Simulation summary

## orthorhombic Co2Fe2Ni3Pd (Pmm2, #25), +4.5% shear strain between [100] and [010]
DFT-PBEsol results
net magnetic moment: 1.38 μB per atom

## monoclinic LuMn4O7Sr (Cc, #9)
DFT (r2SCAN) results
net magnetic moment: 0.08 μB per atom

## TiSi2-type Al2Ru, -2% uniaxial strain along [100]
DFT (LDA) results
theoretical band gap: 0.00 eV
experiment: unstrained Al2Ru (Fddd): band gap = 0.3 eV (polycrystal, 95% dense, Arrhenius fit of resistivity above 500 K)

## AlSb (F-43m), -3.6% biaxial strain in the (001) plane, other dimensions held
DFT-PBE results
mean distance to the nearest neighbour: 2.634 Å
shortest distance from Al to its first shell of neighbours: 2.634 Å
longest distance from Al to its first shell of neighbours: 2.634 Å

## cubic Ba2CrO6V (Fm-3m, #225)
PBE+U results
largest spin moment on one atom: 2.850 μB

## orthorhombic AgSTeY (Pmm2, #25), +2% biaxial strain in the (001) plane, other dimensions held
PBE0@PBE results
theoretical band gap: 1.61 eV

## WSeS (P-3m1)
PBE+D3(BJ) results
remark: doubtful
mean electron effective mass: 0.44 electron masses

## tetragonal Ir3Ru2Si10 (I4/mmm, #139)
PET-OMat-S (machine-learned potential) results
bulk modulus: 180 GPa

## orthorhombic FeIr2Sn3 (Cmmm, #65), on the lattice of FeCo2Sn3
DFT (LDA) results
net magnetic moment: 0.22 μB per atom

## cubic In2MgSe4 (Fd-3m, #227)
PBE+D2 results
remark: doubtful: it includes the strain energy of another functional's geometry
energy relative to the I-42d structure: 5.46 meV/atom

## orthorhombic O8TiZr3 (Amm2, #38), at 12 GPa
mBJ results
remark: doubtful
hole mass (harmonic mean over directions): 2.056 m_e

## NaLiNb2O6 (R3), +2.4% biaxial strain in the (0001) plane
DFT-PBEsol results
lattice constant a: 5.464 Å
lattice constant c: 13.62 Å
density: 4.409 g/cm³
mean distance to the nearest neighbour: 1.968 Å
shortest distance from Nb to its first shell of neighbours: 1.888 Å
longest distance from Nb to its first shell of neighbours: 2.122 Å

## CdCl2, sheet
DFT (r2SCAN) results
theoretical band gap: 4.65 eV

## 39R-CSi (R3m, #160), +1.5% uniaxial strain along [0001]
Tersoff (force field) results
energy relative to the unstrained cell: 3.786 meV/atom
uniaxial stress, positive in tension: 7.762 GPa

## beta-N4Sn3
MACE-MPA-0 (machine-learned potential) results
volume: 17.1 Å³ per atom

## monoclinic As4SSe (Pc, #7)
DFT (LDA) results
remark: doubtful: it includes the strain energy of another functional's geometry
formation energy: 0.06 eV per atom